Simulation summary

We ran GGA-PBE on SnSc2HfO6 (P4/mmm) (pressure: 6 GPa) and found that its average volume per atom is 12.3 Å³ per atom.
We ran SevenNet-l3i5 (machine-learned potential) on Mg4CI4 (I4/mmm) (remark: doubtful: it relaxed to a cell whose proportions differ from the given one's by over 8%) and found that its average volume per atom is 24.3 Å³ per atom.
We ran GGA-PBEsol on lithium iodide (Fm-3m) and found that its average volume per atom is 25.7 Å³ per atom. Experiment gives LiI (Fm-3m) a volume of 27.00 Å³/atom (diffraction).
When Zn5S2Te3 (R3m) (-1.5% strain applied along the [1-100] axis) is calculated with PET-OMAD-S (machine-learned potential), the average volume per atom is 24.2 Å³ per atom.
When Ag2CoAl (P3m1) (pressure: 2.5 GPa) is calculated with EAM (force field), the average volume per atom is 15.2 Å³ per atom.
We ran PET-MAD-S 1.6+D3(BJ) (machine-learned potential) on baddeleyite (zirconia) (pressure: 4 GPa) and found that its average volume per atom is 11.3 Å³ per atom. In the lab, ZrO2 (P21/c) at ambient pressure shows a volume of 11.73 Å³/atom (298 K, diffraction).
We ran GGA-PBE on Si3Ge2Sn (P3m1) (+0.75% strain applied along the [1-100] axis) and found that its average volume per atom is 24.1 Å³ per atom.
We ran PBE+U on Gd3ZnAlS7 (P63) and found that its average volume per atom is 21.8 Å³ per atom.
When W2CoNi (Pmmm) is calculated with SevenNet-0 (machine-learned potential), the average volume per atom is 13.3 Å³ per atom.
When nickel monoaluminide (C2/m) (-1% biaxial strain parallel to (010)) is calculated with GGA-PBEsol, the average volume per atom is 12.1 Å³ per atom. Experimentally, unstrained NiAl (Pm-3m) has a volume of 11.96 Å³/atom (diffraction).
When NiCu (Cmmm) (pressure: 6 GPa) is calculated with WC, the average volume per atom is 10.6 Å³ per atom.
When Ni8SiGe3 (P-6m2) is calculated with GGA-PBE, the average volume per atom is 11.7 Å³ per atom.